With GGA-PBEsol, we obtain for the (0001) surface of α-zirconium in P63/mmc, no. 194 (7.7-Å-thick slab) an electron work function of 4.34 eV. When Zr (P63/mmc) is measured, the work function is 4 eV.
Calculations on the (111) surface of L12 Fe3Ge (8.4-Å-thick slab) with r²SCAN yield an electron work function of 4.63 eV.
With PBE+D3(BJ), we obtain for a sheet of HfTiS2Se2 in Pm (2 layers) an electron work function of 5.51 eV.
With optB86b-vdW, we obtain for the (100) surface of AgTi in P4/nmm, no. 129 (7.1-Å-thick slab) an electron work function of 3.83 eV.
With HSE06, we obtain for the (001) surface of B20 RuGe in P213, no. 198 (7.3-Å-thick slab) an electron work function of 4.66 eV.
With GGA-PBEsol, we obtain for the (10-10) surface of MoTaN2 in P-3m1, no. 164 (10.0-Å-thick slab) an electron work function of 4.31 eV.
With GGA-PBE, we obtain for the (001) surface of cubic palladium diselenide (12.5-Å-thick slab) an electron work function of 4.93 eV. As measured, PdSe2 (puckered pentagonal layered, Pbca) has a work function of 4.88 eV (film, 20 layers, Kelvin probe force microscopy).
With GGA-PBE, we obtain for a (111)-oriented film of Pt3Sc (ca. 9 Å thick) an electron work function of 4.86 eV.
Calculations on the (11-20) surface of WC-type niobium mononitride (10.4-Å-thick slab) with r²SCAN yield an electron work function of 4.13 eV. In the lab, NbN (phase not stated) shows a work function of 3.92 eV.
With LDA, we obtain for a two-dimensional crystal of CdI2-type platinum(IV) selenide (3-layer stack) an electron work function of 4.95 eV.
With GGA-PBE, we obtain for the (11-20) surface of NbTa2TiC4 in R3m, no. 160 (6.3-Å-thick slab) an electron work function of 4.12 eV.
Calculations on a neutral P vacancy defect (site 3 of 3) in a sheet of germanium monophosphide (calculated in a cell of 36 atoms) with GGA-PBE yield an electron work function of 5.16 eV.